Task: estimate the HSE06 result for HgBe$_{3}$Se$_{3}$Te in P3m1 (remark: without LO-TO splitting).
Answer: ω$_{max}$(Γ) 555 1/cm

Q: What does vdW-DF2 give for ordered MgLaAuSi$_{1.5}$Ge$_{0.5}$ in C2?
A: The ΔE$_{f}$ is -0.50 eV per atom.

Task: estimate the PET-OMat-S (machine-learned potential) result for NaLaAuSb in F-43m.
Answer: compression modulus 46 GPa

Q: What does r2SCAN give for Pb$_{3}$Sn$_{2}$SeTe$_{4}$ in I4mm (uniaxial [100] strain of +1.2%)?
A: The c-axis length is 32.27 Å, the crystallographic density D$_{x}$ is 7.220 g/cm3, the mean nearest-neighbour distance is 3.047 Å, the minimum distance from Sn to its nearest neighbors is 2.830 Å, the maximum distance from Sn to its first-shell neighbors is 3.427 Å and the average strain perpendicular to the loading direction is -0.349 %.

Q: What does HSE06 give for Al3InSe4 in Pm-3m (+0.8% uniaxial strain along [110])?
A: The lowest optical phonon frequency at Γ (imaginary shown as negative) is 51.20 1/cm.

Q: What does HSE12s give for ZrPdSn in F$\bar{4}$3m?
A: The V/N is 21.1 Å³/atom.
Experiment gives ZrPdSn (F-43m) a volume of 21.05 Å³/atom (diffraction).

Task: estimate the PBEsol result for diamond-cubic Ge in Fd-3m.
Answer: κ$_{l}$,avg (300 K) 51.71 W/(m·K) and mean κ$_{lat}$ of the monoisotopic crystal at T = 300 K 57.41 W/(m·K)
Measurements on it find a thermal conductivity of 0.599 W/(cm K) (300 K, high-purity).

Q: What does vdW-DF-cx give for RbBrF$_{2}$ in R$\bar{3}$m?
A: The calculated band-gap energy is 2.61 eV.

Q: What does PET-OMat-S (machine-learned potential) give for Nb$_{2}$NiPt$_{3}$ in C2?
A: The compression modulus is 221 GPa.

Q: What does r2SCANh give for FeBr4 in Cmmm?
A: The net magnetic moment μ is 0.00 μB per atom.

Task: estimate the r2SCAN result for Ir4P4Te3S in R3 (+3% biaxial strain in the (0001) plane, other dimensions held) (remark: without LO-TO splitting).
Answer: ω$_{max}$(Γ) 374 1/cm

Task: estimate the PBEsol result for BaSrMgB$_{2}$S$_{6}$ in Cm (under biaxial strain of +1% in the (100) plane).
Answer: V/N 21.4 Å³/atom

Task: estimate the PBEsol+DMFT result for BiMoN$_{3}$ in Cmcm (under biaxial strain of -3% in the (001) plane).
Answer: largest long-lived d-shell local moment in the paramagnetic state 0.063 μ_B and highest instantaneous on-site magnetic moment of the d electrons 1.659 μ_B

Q: What does HSE06 give for Al$_{5}$BiAs$_{2}$Se$_{3}$ in Pmm2?
A: The V/N is 25.8 Å³/atom.

Q: What does B3LYP give for ordered SrPbGeSb$_{1.5}$As$_{0.5}$ in Cm (remark: doubtful: it includes the strain energy of another functional's geometry)?
A: The energy of mixing ΔE$_{mix}$ (reference states: Sr$_{2}$Ge$_{4}$Sb$_{3}$As and Sr$_{2}$Pb$_{4}$Sb$_{3}$As, both in space group Cm) is 18.71 meV atom⁻¹.

Q: What does LDA give for BaPbSe$_{2}$ in P6$_{3}$/mmc (remark: doubtful: it includes the strain energy of another functional's geometry)?
A: The ΔE$_{f}$ is -1.24 eV per atom.